Within PBEsol, Mn2CdZnO4 [I-42m, no. 121] (remark: not the ground state) is found to have an average volume per atom of 13 Å3/atom.

pyrite-type PtSb2 [Pa-3] (-0.75% biaxial strain in the (001) plane) was studied in r2SCAN, where its average volume per atom equals 23 Å3/atom. When unstrained PtSb2 (Pa-3) is measured, the volume is 22.28 Å³/atom (diffraction).

CuZn2Al [Pmmn, no. 59] was studied in optB86b-vdW, where its average volume per atom equals 14 Å3/atom.

BaSr2W2O9 [R3m, no. 160] was studied in LDA, where its average volume per atom equals 13 Å3/atom.

Within LDA, Lu2Zr2Se7 [Fd-3m] is found to have an average volume per atom of 25 Å3/atom.

Within rMS-RPBEl, AgCuAl2O4 [P-6m2, no. 187] (ε_biax = +1% in the (0001) plane) is found to have an average volume per atom of 11 Å3/atom.

Within r2SCAN, CaSiF6 [Fm-3m] is found to have an average volume per atom of 15 Å3/atom.

Within r2SCAN, ZrTiSi2 [Pmc21, no. 26] is found to have an average volume per atom of 16 Å3/atom.